Computed values

crystal & space group & system & experiment & functional & remark & result \\
\hline
ZnAg$_{4}$Ca$_{5}$ & - & (101) slab, approximately 7 Å thick, {510} in cubic notation, with lithium replacing the outermost silver & - & DFT-PBEsol & - & work function 2.86 eV \\
Zr$_{4}$SiC$_{2}$P & P$\bar{6}$m2, No. 187 & (11$\bar{2}$0)-oriented surface, 8.4 Å thin film & - & HSE12 & - & theoretical band gap 0.00 eV \\
NiMn$_{3}$ & P6$_{3}$/mmc, No. 194 & (10$\bar{1}$0)-oriented surface, 12.8 Å thin film & - & DFT-r2SCAN & - & density of states within about 0.2 eV of the Fermi level 0.764 states/eV per atom \\
HgSb$_{2}$Se$_{2}$Cl$_{2}$ & C2/m, No. 12 & - & - & DFT-PBEsol & - & bulk modulus 20 GPa \\
chalcopyrite MgSiP2 & I-42d & Na substituting for Mg, 1 in 16 & - & DFT (LDA) & doubtful & net spin moment of the cell 0.018 μB; largest spin moment on one atom 0.001 μB \\
Sn$_{3}$Pd$_{4}$Sr$_{2}$As & P$\bar{4}$m2, No. 115 & neutral Sn-site vacancy (V$_{Sn}$) (4-fold site), vs. pure elements, 30 atoms/cell & - & DFT-PBEsol & - & formation energy 0.95 eV \\
AgPd$_{5}$ & - & (010) slab, roughly 12 Å in thickness, outermost Pd sites occupied by Ni & - & DFT-HSE06 & - & magnetic moment 0.41 μB/atom \\
Y8Ge5Sn & I-4 & - & - & r2SCAN+SOC & - & density of states within about 0.4 eV of the Fermi level 0.386 states/eV per atom \\
V$_{2}$Nb$_{2}$CN$_{3}$ & P3m1, No. 156 & (11$\bar{2}$0)-oriented surface, 7.2 Å thin film & - & r2SCAN+D3(BJ) & doubtful & density of states within about 0.2 eV of the Fermi level 0.276 states/eV per atom; spin polarisation near the Fermi level 49.29 %; largest spin moment on one atom 1.366 μB \\
LiCsS & P2$_{1}$/m, No. 11 & - & - & PET-MAD-S 1.6 (machine-learned potential) & - & volume 35.0 Å³/atom \\
baddeleyite-type TiO2 & P21/c & Ge substituting for O (3-fold site), 12.5% Ge & undoped TiO2 (anatase, I41/amd): band gap = 3.2 eV & DFT-HSE06 & - & theoretical widest gap near the Fermi level 1.689 eV; theoretical gap between filled and empty levels 0.698 eV \\
PbCoIrO$_{6}$ & P312, No. 149 & neutral O self-interstitial (O$_{i}$), 27-site supercell & - & DFT (LDA) & doubtful: the cells may be in different spin or electronic states, so their differences needn't come from the stated change & net spin moment of the cell 0.699 μB \\
Cu$_{2}$AgSbSe$_{4}$ & I$\bar{4}$2m, No. 121 & - & - & r2SCAN+rVV10 & - & density of states within about 0.4 eV of the Fermi level 0.234 states/eV per atom \\
Hf2Pd2Cu2InGa & P-4m2 & - & - & r2SCAN+SOC & - & density of states within about 0.4 eV of the Fermi level 0.359 states/eV per atom \\
MnZn2O3 & Cc & neutral Zn vacancy (site 2 of 2), 36-atom cell & - & DFT-r2SCAN & - & mean outward shift of the defect site's first shell of neighbours 0.327 Å; largest shift of a host atom 0.428 Å \\
Sn$_{2}$TiS$_{2}$Se$_{4}$ & Cm, No. 8 & P at the Se position (P$_{Se}$) (site 1 of 4), 1 out of 12 & - & r2SCAN-L & doubtful: it includes the strain energy of another functional's geometry & substitution energy 1.80 eV \\
Mg5CuO6 & C2/m & Au substituting for Cu, 1 in 4 & - & DFT-r2SCAN & - & lattice constant a 5.302 Å; lattice constant b 8.835 Å; lattice constant c 5.309 Å; mean distance from the doped site to its 4 nearest neighbours 2.178 Å; change in volume per atom 2.279 % \\
PbO$_{2}$ & - & (010) slab, roughly 15 Å in thickness, outermost O sites occupied by Se & - & HSE12+SOC & doubtful: this k-mesh is coarse for a metal & work function 5.70 eV \\
TiSn$_{2}$O$_{4}$ & P4$_{2}$/mbc, No. 135 & Zr at the Sn position (Zr$_{Sn}$), 1 out of 8 & - & MS-B86bl & doubtful: it includes the strain energy of another functional's geometry & substitution energy -1.96 eV \\
TaWSi & Ima2 & (010) surface, 6.0 Å film & - & DFT-PBEsol & - & density of states within about 0.2 eV of the Fermi level 0.918 states/eV per atom \\
Bi$_{2}$MnSe$_{4}$ & I4$_{1}$/amd, No. 141 & neutral interstitial H atom (H$_{i}$), vs. pure elements, 28 atoms/cell & - & PET-OMat-S (machine-learned potential) & - & formation energy 0.77 eV \\
CoLiPO$_{4}$ & C2/c, No. 15 & neutral O-site vacancy (V$_{O}$) (3-fold site), vs. pure elements, 42 atoms/cell & - & DFT-r2SCAN & - & formation energy 4.84 eV \\
Ni$_{2}$Si & - & (100) slab, roughly 8 Å in thickness, outermost Ni sites occupied by Co & - & DFT-PBEsol & - & magnetic moment 0.10 μB/atom \\
RhFeBaAs$_{2}$ & I$\bar{4}$m2, No. 119 & - & - & SevenNet-0 (machine-learned potential) & - & volume 21.3 Å³/atom \\